With GGA-PBEsol, we obtain for Li2SrTa2Te7 (I4/mmm) a N(E) within ~0.4 eV of E_F of 0.490 states/eV per atom.
Calculations on LiORb (P6₃/mmc) with MACE-MPA-0 (machine-learned potential) yield a K_0 of 47 GPa.
Calculations on HfO₄Sn (P-4m2) with GGA-PBE yield a calculated minimum direct band gap of 2.038 eV.
With SevenNet-l3i5 (machine-learned potential), we obtain for Ru₃Sb (Pm-3m) (same cell size and shape as Ni₃Sb) a Voigt–Reuss–Hill shear modulus of 89.18 GPa, a Young's modulus (Voigt–Reuss–Hill average) of 252.1 GPa, a C11 of 528.3 GPa, a C12 of 463.5 GPa, a C44 of 170.6 GPa and a Poisson's ratio ν_H in the Hill approximation of 0.413.
When CdCu2 (P63/mmc) is measured, the density is 9.01 g/cm³. Calculations on CdCu2 (I4/mmm) with r²SCAN yield a volumetric mass density of 9.252 g/cm^3, a mean nearest-neighbor separation of 2.564 Å, a cell parameter a of 3.046 Å, a lattice parameter c of 9.264 Å and an avg. NN distance at the Cd site (14 neighbors) of 2.860 Å.
Calculations on NiO₆Sr₂W (P4/mcc) with SCAN (remark: not the ground state; doubtful: it includes the strain energy of another functional's geometry) yield a total energy with respect to the I4/m-ordered phase of 109.6 meV/atom.
Calculations on a nanosheet of ordered GaTe₀.₅Se₀.₅ (-1% uniaxial strain along the shortest lattice vector) with GGA-PBE (remark: doubtful) yield an E_vac − E_VBM of 5.46 eV.
Calculations on a nanosheet of Br₂Co with r²SCAN yield an E_vac − E_VBM of 6.72 eV.
Calculations on In3Ga2AlN6 (P3m1) with GGA-PBE (remark: doubtful: it includes the strain energy of another functional's geometry) yield a ΔH_f of -0.26 eV atom⁻¹.
With PBE+U, we obtain for Cr₂O₆Sb (P4₂/mnm) a volume of 10.9 Å³/atom.
As measured, MnNi3 (ordered fcc, Pm-3m) has a band gap of 0 eV (metallic, no gap). Calculations on MnNi₃ (P-6m2) with LDA yield a calculated energy band gap of 0.00 eV.
Calculations on a sheet of Bi3SbTe6 (+0.5% uniaxial strain along a shortest lattice vector) with rev-vdW-DF2 (remark: doubtful) yield an E_vac − E_VBM of 5.42 eV.
In experiments on GaP (F-43m), the shear modulus is 58 GPa (zincblende, isotropic polycrystal average), the Young's modulus is 139 GPa (polycrystal, 298 K), the C11 is 140.5 GPa (quoted from Yogurtcu et al. 1981), the C12 is 62.5 GPa (cubic, single crystal), the C44 is 70.33 GPa (single crystal, 300 K) and the Poisson's ratio is 0.31 (single crystal). Calculations on GaP with MACE-MPA-0 (machine-learned potential) yield a Voigt–Reuss–Hill shear modulus of 41.22 GPa, a Young's modulus (Voigt–Reuss–Hill average) of 105.6 GPa, a C11 of 120.6 GPa, a C12 of 59.99 GPa, a C44 of 50.64 GPa and a Poisson's ratio ν_H in the Hill approximation of 0.281.
With PET-OMAD-S (machine-learned potential), we obtain for Ta2NbC3 (P-6m2) a K_0 of 267 GPa.
Calculations on HfO₆Pb₂Ti (P4mm) with MS2 yield a calculated energy band gap of 2.48 eV.
With GGA-PBE, we obtain for La7Co4C9 (C2/m) a calculated band gap on the k-point mesh, which may exceed the true gap (0 if below 0.1 eV) of 0.00 eV.
Calculations on NaAgS (Pnma) (at 4 GPa) with PW91 yield a calculated energy band gap of 0.18 eV.
With RPBE, we obtain for CoFePt (Imm2) (+2% strain applied along the [010] axis) a N(E) within ~0.2 eV of E_F of 1.069 states/eV per atom, a Fermi velocity averaged over the Fermi surface of 2.873 10⁵ m/s, a spin polarisation in the vicinity of the Fermi level of -68.84 % and a maximum site-projected spin moment of 2.793 μB.
With MS2, we obtain for Re3Ir (I4/mmm) (+2% biaxial strain in the (001) plane, other dimensions held) a N(E) within ~0.2 eV of E_F of 0.797 states/eV per atom and a Fermi velocity averaged over the Fermi surface of 5.414 10⁵ m/s.
With PBE+D3(BJ), we obtain for S₄Se₂Sn₃ (Cm) (remark: doubtful) an electron effective mass m* of 0.33 m_e.
Calculations on H₂MgNi (P4/mmm) (+2% (001) biaxial strain) with GGA-PBE yield a N(E) within ~0.2 eV of E_F of 0.179 states/eV per atom, a Fermi velocity averaged over the Fermi surface of 7.595 10⁵ m/s and a mean in-plane stress σ_∥ (positive = tensile) of 4.385 GPa.
Calculations on BiO₆Pb₂Ta (Amm2) (+1% equibiaxial strain in (001), other strain components zero) with HSE06@PBE (remark: doubtful: the step to a band edge, which was taken from another method's bands, may not hold here) yield a calculated energy band gap of 2.53 eV.
With PET-OMat-S (machine-learned potential), we obtain for KMnO₂ (I-42d) a K_0 of 46 GPa.
With GGA-PBEsol, we obtain for CLi₄O₆V (C2) (remark: doubtful) a directional harmonic mean hole mass ⟨1/m_h*⟩⁻¹ of 8.096 m_e.